Calculations on Y3Au3Ag3Al2Ga (space group Imm2) (+3.6% uniaxial strain along [001]) with DFT-HSE06 yield a V/N of 19.8 A^3/atom. Calculations on hexagonal LiIBr2 (space group P6_3/mmc) with BEEF-vdW yield a V/N of 32.9 A^3/atom. Calculations on monoclinic ordered SrMgAg2Al0.5In1.5 (space group Cm) with DFT-PBEsol yield a V/N of 23.6 A^3/atom. With r²SCAN+rVV10, we obtain for ZrNi4Ga (space group F-43m) a V/N of 12.6 A^3/atom. Calculations on tetragonal tantalum phosphide (TaP) (space group I4_1md) (-0.8% strain applied along the [110] axis) with SG4 yield a V/N of 15.4 A^3/atom. Calculations on CuAu-ordered GaAlN2 (space group P-4m2) (at 2.5 GPa) with PET-MAD-S 1.6 (machine-learned potential) yield a V/N of 10.8 A^3/atom. Calculations on rock salt tantalum carbide (space group Fm-3m) (under biaxial strain of +1.6% in the (110) plane) with r²SCAN+SOC yield a V/N of 11.3 A^3/atom. As measured, unstrained TaC (Fm-3m) has a volume of 11.04 Å³/atom (diffraction). Calculations on tetragonal YNi2GeAs (space group I4mm) with DFT-r2SCAN yield a V/N of 15.8 A^3/atom. Calculations on Ag2Al (space group C2/m) with PET-MAD-S 1.6 (machine-learned potential) yield a V/N of 16.6 A^3/atom. With TM, we obtain for orthorhombic LuScIn2N4 (space group Cmmm) a V/N of 12.6 A^3/atom. With BEEF-vdW, we obtain for rhombohedral BaPd2Si (space group R-3m) a V/N of 23.3 A^3/atom. With DFT-PBEsol, we obtain for orthorhombic Ge3Si2C (space group Imm2) a V/N of 17.5 A^3/atom. With DFT-r2SCAN, we obtain for trigonal ordered Sc0.25Ga0.25Al0.5N (space group P3m1) (at 6 gigapascals) a V/N of 11.3 A^3/atom. Calculations on monoclinic ordered GaSe0.25S0.75 (space group Cm) with HSE06+D3(BJ) yield a V/N of 21.6 A^3/atom. With r²SCAN+D4, we obtain for orthorhombic SrAgAsO4 (space group Cmcm) a V/N of 15.0 A^3/atom. With EAM (force field), we obtain for trigonal W4CuAl3 (space group P3m1) a V/N of 16.8 A^3/atom. Calculations on tetragonal W2Se5O (space group I4/mmm) with DFT-r2SCAN yield a V/N of 26.2 A^3/atom. With DFT-PBEsol, we obtain for CaLa2GeN (space group P4/mmm) a V/N of 23.5 A^3/atom. With DFT-PBEsol, we obtain for monoclinic ordered Hf0.25Zr0.75Al (space group Cm) a V/N of 19.0 A^3/atom. Calculations on orthorhombic SrPtO3 (space group Imma) with DFT-PBEsol yield a V/N of 12.3 A^3/atom. Calculations on B3 zinc oxide with rigid-ion Morse (force field) yield a V/N of 11.7 A^3/atom. In experiments on ZnO (P63mc), the volume is 11.80 Å³/atom (diffraction). Calculations on trigonal In4NAs2P (space group P3m1) with DFT-HSE06 yield a V/N of 24.3 A^3/atom. With DFT-r2SCAN, we obtain for Mg3Zn2Se5 (space group I-4m2) (+2% uniaxial strain along [110]) a V/N of 24.9 A^3/atom. Calculations on SrIr2As2 (space group I4/mmm) with AM05 yield a V/N of 19.7 A^3/atom. With DFT-PBEsol, we obtain for scheelite-type strontium molybdate (space group I4_1/a) (under biaxial strain of +4.5% in the (100) plane) a V/N of 15.0 A^3/atom. Experimentally, unstrained SrMoO4 (I41/a) has a volume of 14.71 Å³/atom (diffraction). With DFT-r2SCAN, we obtain for tetragonal Al2AsBi (space group I-42d) a V/N of 27.1 A^3/atom. With DFT-HSE06, we obtain for trigonal PtAu2Cu9 (space group P-3m1) a V/N of 13.2 A^3/atom. Calculations on NbW2Si6 (space group C222) with PET-MAD-S 1.6 (machine-learned potential) yield a V/N of 13.6 A^3/atom. Calculations on Bi2Se3 (space group P21/m) with DFT-PBEsol yield a V/N of 30.4 A^3/atom. When Bi2Se3 (R-3m) is measured, the volume is 28.38 Å³/atom (diffraction). With WC, we obtain for tetragonal Ba2CuO2F2 (space group I4/mmm) a V/N of 15.8 A^3/atom. Calculations on trigonal TlSiS3 (space group P-31m) with r²SCAN+D3(BJ) yield a V/N of 22.7 A^3/atom. Calculations on tetragonal Al3P2As (space group I-4m2) with DFT-PBEsol yield a V/N of 21.2 A^3/atom.